{"formula": "BaS₂", "sg": "Immm, No. 71", "case": "+3.6% biaxial strain parallel to (010)", "xc": "HSE06 hybrid DFT", "average volume per atom [Å³ per atom]": 31.8, "experiment": "unstrained BaS2 (C2/c): volume 29.04 Å³/atom (diffraction)"}
{"formula": "ordered GdNiGe₀.₅Si₀.₅", "sg": "P-6m2, No. 187", "xc": "r2SCAN meta-GGA", "average volume per atom [Å³ per atom]": 18.9}